## HfNb2Mn (Immm)
MACE-MPA-0 (machine-learned potential) results
V/N: 17.0 Å3/atom

## Sc6In2GaS3 (C2/m)
DFT (LDA) results
remark: doubtful: it includes the strain energy of another functional's geometry
formation energy: -1.37 eV per atom

## fcc iridium (Fm-3m), (111)-plane biaxial strain: +0.8%
DFT (LDA) results
ab-plane ρ × λ: 3.700 10⁻¹⁶ Ω m²
out-of-plane (c-axis) ρλ product: 3.780 10⁻¹⁶ Ω m²
strain energy Es: 4.734 meV atom⁻¹
average of the two in-plane principal stresses (tension taken as positive): 6.328 GPa

## B1 caesium fluoride
PET-OMAD-S (machine-learned potential) results
longitudinal wave speed cL in a polycrystal: 2.909 km s⁻¹
transverse acoustic velocity vT in polycrystalline form: 1.519 km s⁻¹
Debye temperature derived from elastic moduli: 170.2 K
experimental value: Debye temperature = 245 K (from measurements near half the Debye temperature)

## Sc2ZnSnO6 (R3), uniaxial [0001] strain of -1%
G0W0+BSE results
n_BSE(589 nm): 2.117

## Mg3BN3 (P4/mmm)
SevenNet-0 (machine-learned potential) results
remark: without LO-TO splitting
ω_max(Γ): 1762 cm-1

## Rh4Co (I4/m)
DFT-PBEsol results
bulk modulus B: 271 GPa

## ordered Sb2S2.5Te0.5 (C2/m)
DFT (r2SCAN) results
theoretical density: 3.704 g cm⁻³
avg. NN distance rNN: 2.527 Å
lattice parameter a: 21.11 Å
cell length b: 4.003 Å
lattice parameter c: 8.321 Å
avg. NN distance at the Sb site (6 neighbors): 2.921 Å

## Zr2AgIn (Cmmm), fixed Zr2ZnIn cell
MS0 results
density of states within about 0.2 eV of the Fermi energy: 0.928 states/eV per atom
average vF: 4.027 10⁵ m/s

## Ta2Si3C5 (P3m1)
DFT (r2SCAN) results
lattice parameter a: 3.185 Å
lattice parameter c: 13.54 Å
theoretical density: 7.067 g cm⁻³
avg. NN distance rNN: 1.940 Å
min. Si–1NN distance: 1.896 Å
first-shell Si bond distance (max.): 1.974 Å

## VTaP2 (Imm2), on the lattice of VMoP2
DFT-PBEsol results
remark: doubtful
EPC constant λ: 0.052
electron mean free path (EMFP) at 300 K: 35.59 nm

## Al3Pt (Pm-3m)
hybrid DFT (HSE06) results
formation energy: -0.53 eV per atom

## Ti2Ru2C3 (C2/m)
DFT-PBEsol results
density of states within about 0.2 eV of the Fermi energy: 0.627 states/eV per atom
Hill-averaged shear modulus GH: 99.77 GPa
Hill Young's modulus EH: 258.3 GPa
Poisson's ratio νH in the Hill approximation: 0.294
longitudinal wave speed cL in a polycrystal: 6.917 km s⁻¹
transverse acoustic velocity vT in polycrystalline form: 3.733 km s⁻¹

## TiWS2Te2 (P-6m2), +1% uniaxial strain along [11-20]
HSEsol results
remark: doubtful: the cells may be in different spin or electronic states, so their differences needn't come from the stated change
magnetic moment per atom: 0.00 μ_B/atom

## HgInAlTe4 (I-4)
optB88-vdW results
remark: without LO-TO splitting
ω_max(Γ): 307 cm-1

## LuAgOS (Cmme)
hybrid DFT (HSE06) results
electron effective mass: 0.75 m_e

## Cs3TaO8 (I-42m)
DFT-PBEsol results
Hill-averaged shear modulus GH: 11.86 GPa
Hill Young's modulus EH: 31.45 GPa
second-order elastic constant C11: 65.40 GPa
second-order elastic constant C12: 22.86 GPa
second-order elastic constant C13: 15.67 GPa

## dicalcium stannate (Pbam), (001)-plane biaxial strain: +3%
PET-MAD-S 1.6 (machine-learned potential) results
lowest zone-centre optic mode frequency (negative when imaginary): 100.4 cm-1

## K2PCl5 (I4mm)
r2SCAN+D3(BJ) results
lowest zone-centre optic mode frequency (negative when imaginary): 44.90 cm-1
mean clamped-ion dielectric constant: 3.026
orientationally averaged refractive index in the long-wavelength limit: 1.740
birefringence n∥ − n⊥ relative to the optic axis: -0.199

## Ca2CuGa (Fm-3m)
hybrid DFT (HSE06) results
bulk modulus B: 38 GPa

## Zn3Ga (I4/mmm)
PET-OMAD-S (machine-learned potential) results
remark: without LO-TO splitting
ω_max(Γ): 178 cm-1

## LaPt4Zn (Cmmm)
hybrid DFT (HSE06) results
calculated band gap: 0.00 eV

## skippenite (Bi2Se2Te), (0001)-plane biaxial strain: -1.5%
SCAN+rVV10 results
V/N: 30.1 Å3/atom
experimental value: unstrained Bi2Se2Te (R-3m): volume = 29.43 Å³/atom (diffraction)

## ordered Rb0.5Na0.5MgP (P4mm)
DFT (r2SCAN) results
remark: doubtful
direction-averaged hole mass mh (harmonic mean): 0.759 m_e